CdZnSe2 (P3m1), As on the Se site (As(Se)) (next to 3 Cd and 1 Zn), site fraction 1/18 | HSE06 (remark: doubtful: the k-mesh, or the interpolation on it, may be too coarse) | calculated widest gap near the Fermi level 0.862 eV [measured: undoped CdZnSe2 (alloy, F-43m): band gap 2.1 eV (experimental value quoted from Adachi's 2009 compilation)]
Si, P at a substitutional site (P(Si)), 3.12% P-doped | PBEsol | calculated widest gap near the Fermi level 0.455 eV | calculated gap between filled and empty levels 0.000 eV [measured: undoped Si (diamond cubic, Fd-3m): band gap 1.1 eV]
InAlO3 (P63/mmc), neutral O vacancy (3-fold site), 30-atom cell | HSE06 | calculated widest gap near the Fermi level 1.786 eV | calculated gap between filled and empty levels 1.786 eV
BaSnO3 (Cmmm), neutral O vacancy (site 2 of 2), under -1.2% of biaxial strain in the (110) plane, 30-atom cell | PBE+D3 | calculated widest gap near the Fermi level 0.558 eV | calculated gap between filled and empty levels 0.558 eV [measured: undoped BaSnO3 (cubic perovskite, Pm-3m): band gap 2.97 eV (single crystal, 300 K, STEM-EELS)]
In3AlNP3 (Amm2), neutral In vacancy (next to 1 N), 32-atom cell | HSE06 | calculated widest gap near the Fermi level 0.219 eV | calculated gap between filled and empty levels 0.219 eV | net spin moment of the cell 1 μB | largest spin moment on one atom 0.551 μB
ScAlO3 (R3c), Mg on the Sc site (Mg(Sc)), site fraction 1/8 | PBEsol | calculated widest gap near the Fermi level 4.607 eV | calculated gap between filled and empty levels 0.000 eV
SnSSe (P1) | vdW-DF-cx | calculated widest gap near the Fermi level 0.639 eV | calculated gap between filled and empty levels 0.639 eV [measured: SnSSe (alloy, P-3m1): band gap 1.59 eV (nanostructure, diffuse reflectance)]
ZrGe5N8 (R-3m) | HSE06@PBE | calculated widest gap near the Fermi level 2.241 eV | calculated gap between filled and empty levels 2.241 eV
rhombohedral BiFeO3 | HSE06 | calculated widest gap near the Fermi level 3.332 eV | calculated gap between filled and empty levels 3.332 eV | largest spin moment on one atom 4.127 μB [measured: ordered moment 3.9 μB (for Fe, give or take 0.2, including the spin that spreads onto neighbouring oxygen, at 5 K, by inelastic neutron scattering, on a single crystal)]
rock salt BaS, Br on the S site (Br(S)), site fraction 1/16 | TPSS | calculated widest gap near the Fermi level 2.202 eV | calculated gap between filled and empty levels 0.000 eV [measured: undoped BaS (rock salt, Fm-3m): band gap 3.8 eV]
WMo3S6Se2 (Cm) | GFN1-xTB (tight binding) (remark: doubtful: it relaxed to a cell whose proportions differ from the given one's by over 8%) | calculated widest gap near the Fermi level 1.087 eV | calculated gap between filled and empty levels 1.087 eV
Na2O (Fm-3m) | r2SCAN+D3(BJ) | calculated widest gap near the Fermi level 2.726 eV | calculated gap between filled and empty levels 2.726 eV
BN (P-6m2), S substituting for N (site 1 of 2), 1 in 18 | HSEsol (remark: doubtful: the cell's symmetry or starting geometry may have kept it from a lower structure) | calculated widest gap near the Fermi level 4.462 eV | calculated gap between filled and empty levels 0.000 eV | largest spin moment on one atom 0.097 μB [measured: undoped BN (P-6m2): optical gap 6.04 eV (deep-UV cryogenic micro-photoluminescence of the exciton)]
BiSbTe3, Cd on the Bi site (Cd(Bi)) in a sheet, site fraction 1/4 | PBE (remark: doubtful) | calculated widest gap near the Fermi level 0.803 eV
K2PdCl4 (P4/mmm), (001) biaxial strain, ε∥ = +0.75% | LDA | calculated widest gap near the Fermi level 2.331 eV | calculated gap between filled and empty levels 1.416 eV [measured: unstrained K2PdCl4 (P4/mmm): optical gap 1.83 eV (single crystal, 8 K, optical absorption)]
GaP (R-3m), (0001) biaxial strain, ε∥ = +0.75% | HSE06@PBE | calculated widest gap near the Fermi level 1.462 eV | calculated gap between filled and empty levels 1.462 eV [measured: unstrained GaP (phase not stated): band gap 2.24 eV (indirect, approximate)]
TiO2 (P6_222) | PBEsol | calculated widest gap near the Fermi level 3.432 eV | calculated gap between filled and empty levels 3.432 eV [measured: TiO2 (phase not stated): band gap 3.03 eV (300 K)]
Ga2Al3P2As3 (Cm), neutral vacant Al site (Va(Al)) (site 2 of 3), 30-atom supercell | PBE (remark: doubtful: the moment doesn't fit the electron count, so bands are partly filled on this k-mesh) | calculated widest gap near the Fermi level 1.175 eV | calculated gap between filled and empty levels 0.000 eV
Sb4PTe5, sheet, middle pair | HSE06 | calculated widest gap near the Fermi level 1.010 eV | calculated gap between filled and empty levels 0.000 eV
24R-SiC | RPBE | calculated widest gap near the Fermi level 1.780 eV | calculated gap between filled and empty levels 1.780 eV [measured: band gap 2.73 eV (24R, 8 K, exciton energy gap)]
Cd4S3Se (P3m1) | LDA | calculated widest gap near the Fermi level 0.561 eV | calculated gap between filled and empty levels 0.561 eV
La3YO6 (P3m1) | HSE06@PBE | calculated widest gap near the Fermi level 5.722 eV | calculated gap between filled and empty levels 5.722 eV
Ga3Te2Se, sheet | HSE06 | calculated widest gap near the Fermi level 2.441 eV | calculated gap between filled and empty levels 2.441 eV
W3MoS8 (P-6m2) | HSE06 | calculated widest gap near the Fermi level 1.298 eV | calculated gap between filled and empty levels 1.298 eV [measured: Mo0.25W0.75S2 (alloy, P63/mmc): band gap 2.27 eV (1 layer, 300 K, scanning tunnelling spectroscopy)]